optB88-vdW run on Zr2As3Se [P4mm, No. 99] finished: density of states N(E) averaged over approximately EF ± 0.4 eV = 0.245 states/eV per atom
GGA-PBEsol run on Au3Cd2 [C2/m], (001) surface, 14.2 Å film finished: surface energy γ = 0.96 J m⁻²
GGA-PBE run on (010)-oriented HZO surface [Pmmn, No. 59], 7.1-Å-thick slab finished: EA = 2.10 eV
PET-OMat-S+D3(BJ) (machine-learned potential) run on Sb2Se2Te [R-3m, No. 166] finished: atomic volume = 28.2 A^3/atom; vs observed: Sb2Se2Te (R3m): volume = 28.79 Å³/atom (diffraction)
DFT-LDA run on HfPtGe2 [Pmn21], (010) surface, 11.7 Å film (remark: doubtful: it includes the strain energy of another functional's geometry) finished: surface energy γ = 1.58 J m⁻²
DFT-LDA run on (010)-oriented Ga2AlAs2Sb surface [Cm, No. 8], 8.4-Å-thick slab finished: calculated Eg^dir = 1.098 eV
optB86b-vdW run on rutile TiO2 [P42/mnm], (100) surface, 9.3 Å film (remark: doubtful: it includes the strain energy of another functional's geometry) finished: surface energy γ = 1.02 J m⁻²; vs observed: TiO2 (rutile, P42/mnm): mean surface energy = 2.2 J/m² (calorimetry)
GGA-PBE run on (110)-oriented β-cobalt surface, 4.9-Å-thick slab (remark: doubtful) finished: WF = 4.54 eV; vs observed: Co (fcc, Fm-3m): work function = 5 eV
GGA-PBEsol run on Sr2FeO3Cl [P4/nmm, No. 129] finished: a = 3.879 Å, c-axis length = 14.29 Å; vs observed: a = 3.92, c = 14.297 Å
PBE+D3(BJ) run on Mg2Cd2Zn2SO5 [Cm, No. 8] finished: mixing enthalpy with respect to Cmc21 MgCdZnO3 and Cmc21 MgCdZnS3 = 81.70 meV atom⁻¹
GGA-PBEsol run on monoclinic β-molybdenum(VI) oxide (remark: doubtful) finished: calculated band gap Eg = 1.65 eV; vs observed: MoO3 (Pnma): band gap = 2.9 eV
MACE-MPA-0+D3(BJ) (machine-learned potential) run on In4Se3S [R3m, No. 160] (remark: doubtful: the cell and its end members may not have kept one structure) finished: mixing enthalpy with respect to R3m InSe and R3m InS = 7.822 meV atom⁻¹
MACE-MPA-0 (machine-learned potential) run on manganese diselenide [Pa-3, No. 205] (remark: not the ground state) finished: atomic volume = 18.9 A^3/atom
GGA-PBE run on MgCu2 [Fd-3m, No. 227], neutral Cu antisite on the Mg site, cell size N_atoms = 24 finished: density of states N(E) averaged over approximately EF ± 0.4 eV = 0.365 states/eV per atom
SevenNet-0 (machine-learned potential) run on Ta3WC2 [P3m1, No. 156], neutral vacancy on the C sublattice (next to 3 Ta and 3 W), relative to the pure elements, supercell of 24 atoms finished: defect formation enthalpy ΔHf = 0.88 eV
GGA-PBE run on Si3N4, (0001) film, about 7 Å thick, with Sb for the outermost N finished: EA = 3.70 eV